Calculated properties

Experiment gives Sn (beta-Sn, body-centred tetragonal, I41/amd) a highest zone-centre phonon of 125.1 cm⁻¹ (300 K, Raman scattering). hexagonal diamond Sn in P63/mmc was studied in PBE (remark: without LO-TO splitting), where its highest optical phonon frequency at Γ equals 184 cm^-1.
Within PBE, Co3NiSi8 in R-3m (at 10 GPa) is found to have a cell parameter a of 3.730 angstrom, a unit-cell edge length c of 36.62 angstrom, a volumetric mass density of 5.195 g/cm^3, a mean nearest-neighbour (NN) spacing of 2.265 angstrom, a shortest Si–neighbor distance in the first coordination shell of 2.243 angstrom and a distance from silicon to the furthest atom in its first coordination sphere of 2.648 angstrom.
YIn2GaO6 in R3 was studied in PBE, where its cell parameter a equals 5.498 angstrom, its unit-cell edge length c equals 14.55 angstrom, its volumetric mass density equals 6.331 g/cm^3, its mean nearest-neighbour (NN) spacing equals 2.084 angstrom, its shortest Ga–neighbor distance in the first coordination shell equals 1.980 angstrom and its distance from gallium to the furthest atom in its first coordination sphere equals 2.131 angstrom.
Ga4As2NSb in Pm was studied in PBEsol, where its near-Fermi-level density of states (DOS, window half-width ≈ 0.2 eV) equals 0.105 states/eV per atom.
fluorite-type CoSi2 (ε_biax = -1% in the (111) plane) was studied in LDA, where its lowest ω_opt(Γ) (< 0 if imaginary) equals 349.1 cm^-1.
thortveitite-type In2O7Si2 (ε_biax = +2% in the (001) plane) was studied in PBE, where its CBM effective mass equals 0.33 m_0.
Within PBE0@PBE, CsBaI3 in Pnma (on the lattice of CsPbI3) is found to have a calculated electronic band gap of 4.83 eV.
Within r2SCAN, NbWS2Te2 in P3m1 is found to have a near-Fermi-level density of states (DOS, window half-width ≈ 0.2 eV) of 0.606 states/eV per atom.